DFT results

- HfRh4Ag2Si (P4/mmm): DFT-HSE06 computed energy band gap 0.0 eV
- CTe2 (Pbcn): evGW0@r2SCAN computed energy band gap 2.5 eV
- ordered PbSe$_{0.5}$Te$_{0.5}$ (R-3m): GW (G0W0@r2SCAN) computed energy band gap 1.0 eV [observed: PbSe0.5Te0.5 (alloy, Fm-3m): band gap = 0.3 eV (300 K, optical gap)]
- C4H6O2S2 (P-1): RS-DDH+SOC computed energy band gap 5.1 eV
- Hg$_3$Zn$_5$S$_6$Se$_2$ (P3m1): DFT-HSE06 computed energy band gap 0.7 eV
- LuNi$_5$ (P6/mmm), uniaxial [0001] strain of +3%: DFT (LDA) computed energy band gap 0.0 eV
- PbGeGa$_2$F$_{10}$ (C2): DSH computed energy band gap 7.3 eV
- Zr$_{27}$O$_{49}$ (P3m1), biaxially strained by +1.6% in the (11-20) plane, cell otherwise fixed: DFT-r2SCAN (remark: doubtful: the cells may differ in a second way, such as a distortion that only some of them made, so their differences needn't come from the stated change) computed energy band gap 0.0 eV
- delta-Al$_3$Ni$_2$ (P-3m1), [1-100], [0001] shear strain component = +0.75%: rMS-RPBEl computed energy band gap 0.0 eV
- tetragonal tungsten trioxide (P4/ncc), uniaxial [001] strain of +1.5%: DFT-HSE06 computed energy band gap 2.2 eV [observed: unstrained WO3 (P21/c): band gap = 2.8 eV (approximate)]
- Ag2MnF6 (C2/m): SOGGA11-X computed energy band gap 4.6 eV
- WMo$_3$SSe$_7$ (Pm): HSEsol computed energy band gap 1.3 eV
- V$_2$B (I4/mcm): LAK computed energy band gap 0.0 eV
- Rb2CdGeTe4 (I-42m): GW (G0W0@PBEsol) computed energy band gap 1.7 eV
- Cu$_3$SiTe$_4$ (I-42m): DFT-HSE06 computed energy band gap 0.0 eV
- Co2N (Pnnm): r2SCAN+SOC computed energy band gap 0.0 eV
- GaAs$_5$ (Cc), P = 2 GPa: HSE06+D3(BJ) computed energy band gap 0.0 eV
- YZnPb (P63/mmc), -0.75% biaxial strain in the (11-20) plane: DFT-r2SCAN computed energy band gap 0.0 eV
- CaPbCl4 (C2/m): r2SCAN+rVV10 computed energy band gap 4.0 eV
- C$_{24}$H$_{56}$BiI$_9$N$_4$ (P-1), uniaxial [010] strain of +3%: HLE16 computed energy band gap 2.0 eV [observed: unstrained C24H56BiI9N4 (P-1): optical gap = 1.58 eV (absorption onset)]
- Co$_2$Ni$_2$Cu$_3$ (Imm2), P = 4 GPa: DFT-HSE06 computed energy band gap 0.0 eV
- V3In (P4/mmm), on the lattice of Nb3In: DFT-r2SCAN computed energy band gap 0.0 eV [observed: unstrained V3In (A15, Pm-3n): band gap = 0 eV (a metal, no gap)]
- LaFeSi (P4/nmm), ε$_{biax}$ = -3% in the (100) plane: DFT-HSE06 computed energy band gap 0.0 eV
- Sr3MoSe6 (P21/c): TASK (remark: doubtful: so small a gap may close between the k-points) computed energy band gap 0.1 eV
- CsAuHgSe2 (Cmme): GW (G0W0@HSE06) computed energy band gap 2.4 eV
- CsMg3ZnPAs2 (Pmm2), -0.5% biaxial strain in the (010) plane: SCAN0 computed energy band gap 2.6 eV
- BeMnS$_2$ (I-42d): LAK computed energy band gap 3.3 eV
- CsHAs2MoO9 (P21/c): DD-r2SCANH+SOC computed energy band gap 6.7 eV
- Ti$_6$Ge$_2$Si (P-62m): HISS+SOC computed energy band gap 0.0 eV
- Ba5Mn5O13 (P4/m), on the lattice of Sr5Mn5O13: DFT-HSE06 (remark: doubtful) computed energy band gap 0.5 eV
- MoWPt$_4$Si$_6$ (Pm): DFT-HSE06 computed energy band gap 0.0 eV
- Tl5AgO2Te (P4/mmm): DFT-r2SCAN computed energy band gap 0.0 eV